Calculated properties

In4GaAlN6 in Cm, -3.6% uniaxial strain along [100] / DFT (r2SCAN) / lattice parameter a: 5.695 Å / unit-cell edge length b: 10.40 Å / c-axis lattice parameter: 5.524 Å / theoretical density: 6.495 g/cm³ / mean NN distance: 1.986 Å / shortest Ga–neighbor distance in the first coordination shell: 1.941 Å
triclinic Na$_4$O$_5$Te in P-1, -3.6% biaxial strain parallel to (100) / DFT-PBE / lattice parameter a: 5.823 Å / unit-cell edge length b: 5.606 Å / c-axis lattice parameter: 8.322 Å / theoretical density: 4.105 g/cm³ / mean NN distance: 2.095 Å / shortest Na–neighbor distance in the first coordination shell: 2.262 Å [measured: Na4O5Te (P-1): a = 5.563, b = 5.714, c = 8.462 Å (on the paper's own axes)]
beta-chromium phosphate, +1.5% biaxial strain parallel to (001) / DFT (r2SCAN) (remark: not the ground state) / lattice parameter a: 5.247 Å / unit-cell edge length b: 7.892 Å / c-axis lattice parameter: 6.072 Å / theoretical density: 3.882 g/cm³ / mean NN distance: 1.604 Å / shortest P–neighbor distance in the first coordination shell: 1.505 Å [measured: CrPO4 (Cmcm): a = 5.165, b = 7.75, c = 6.131 Å (on the paper's own axes)]
TiTaCoAl3 in Amm2 / DFT-PBEsol / lattice parameter a: 3.959 Å / unit-cell edge length b: 3.763 Å / c-axis lattice parameter: 11.78 Å / theoretical density: 6.980 g/cm³ / mean NN distance: 2.666 Å
KLaMoO₄ in I4mm, No. 107 / DFT-PBE / lattice parameter a: 3.992 Å / c-axis lattice parameter: 12.60 Å / theoretical density: 5.588 g/cm³ / mean NN distance: 2.128 Å
monoclinic GeNiPdSi in Pm, at 3 gigapascals / DFT (r2SCAN) / lattice parameter a: 5.445 Å / unit-cell edge length b: 3.411 Å / c-axis lattice parameter: 11.88 Å / theoretical density: 8.001 g/cm³ / mean NN distance: 2.353 Å / shortest Ge–neighbor distance in the first coordination shell: 2.353 Å
monoclinic F$_5$Mn$_2$O in Pc / PBE+U / lattice parameter a: 5.283 Å / unit-cell edge length b: 5.094 Å / c-axis lattice parameter: 7.558 Å / lattice angle β of the conventional cell: 93.40 degrees
tetragonal ClMn$_2$N in P-4m2 / DFT-PBEsol / lattice parameter a: 3.165 Å / c-axis lattice parameter: 5.670 Å / theoretical density: 4.657 g/cm³ / mean NN distance: 1.985 Å
hexagonal GaIrTh in P-62m / DFT (r2SCAN) / lattice parameter a: 7.227 Å / c-axis lattice parameter: 4.088 Å / theoretical density: 13.31 g/cm³ / mean NN distance: 2.803 Å [measured: a = 7.218 Å (Fe2P type, along a)]
monoclinic Ba$_2$BiO$_6$Ta / DFT-PBEsol / lattice parameter a: 10.40 Å / unit-cell edge length b: 6.011 Å / c-axis lattice parameter: 6.090 Å / theoretical density: 8.122 g/cm³ / mean NN distance: 2.160 Å / lattice angle β of the conventional cell: 125.2 degrees
orthorhombic strontium iodide in Pnma, +0.75% axial strain in the [100] direction / DFT-PBE / lattice parameter a: 12.67 Å / unit-cell edge length b: 5.025 Å / c-axis lattice parameter: 8.504 Å / theoretical density: 4.189 g/cm³ / mean NN distance: 3.354 Å / shortest Sr–neighbor distance in the first coordination shell: 3.328 Å [measured: SrI2 (Pnma): a = 12.328, b = 4.92, c = 8.384 Å (diffraction, on the paper's own axes); unstrained SrI2 (Pbca): density 4.55 g/cm³]
In2GaAlO6 in R3 / DFT-PBEsol / lattice parameter a: 5.177 Å / c-axis lattice parameter: 14.05 Å / theoretical density: 6.451 g/cm³ / mean NN distance: 1.964 Å